We ran r²SCAN on monoclinic InAl2GaAsBi3 [Pm, monoclinic] (at 2 GPa) (remark: without LO-TO splitting) and found that its highest zone-center phonon frequency is 325 cm⁻¹. We ran PET-OMat-S+D3(BJ) (machine-learned potential) on monoclinic ZrTeS4 [P2/m, monoclinic] (+5.4% shear strain between [100] and [010]) (remark: without LO-TO splitting) and found that its highest zone-center phonon frequency is 312 cm⁻¹. We ran GGA-PBEsol on Zr2Ag2GaAl [P-6m2] (remark: without LO-TO splitting) and found that its highest zone-center phonon frequency is 307 cm⁻¹. We ran PET-MAD-S 1.6 (machine-learned potential) on cubic ordered RbMg0.5Cd0.5F3 [Fm-3m, cubic] (remark: without LO-TO splitting) and found that its highest zone-center phonon frequency is 490 cm⁻¹. We ran GFN1-xTB (tight binding) on trigonal ordered InP0.5As0.5 [P3m1, trigonal] (+2.4% biaxial strain in the (0001) plane) (remark: without LO-TO splitting) and found that its highest zone-center phonon frequency is 333 cm⁻¹. When orthorhombic BiNbO4 [Cmc21, orthorhombic] (+0.75% uniaxial strain along [010]) is calculated with r²SCAN (remark: without LO-TO splitting), the highest zone-center phonon frequency is 878 cm⁻¹. In experiments on unstrained BiNbO4 (Pnna), the highest zone-centre phonon is 894 cm⁻¹ (powder, Raman scattering at room temperature). When cubic TaMn4Pt [F-43m, cubic] is calculated with PET-OMat-S (machine-learned potential) (remark: without LO-TO splitting), the highest zone-center phonon frequency is 286 cm⁻¹. We ran DFT-LDA on GeSnS2 [C2/m] (remark: without LO-TO splitting) and found that its highest zone-center phonon frequency is 244 cm⁻¹. We ran r²SCAN on tetragonal FrGaO2 [I-42d, tetragonal] (remark: without LO-TO splitting) and found that its highest zone-center phonon frequency is 824 cm⁻¹. We ran GGA-PBEsol on monoclinic ordered LiAl0.5Ga0.5I4 [C2, monoclinic] (remark: without LO-TO splitting) and found that its highest zone-center phonon frequency is 338 cm⁻¹. When Sn4Zn2SeTe5 [P3m1] is calculated with GGA-PBEsol (remark: without LO-TO splitting), the highest zone-center phonon frequency is 140 cm⁻¹. We ran r²SCAN on Ba4SnSiS8 [Pm] (remark: without LO-TO splitting) and found that its highest zone-center phonon frequency is 519 cm⁻¹.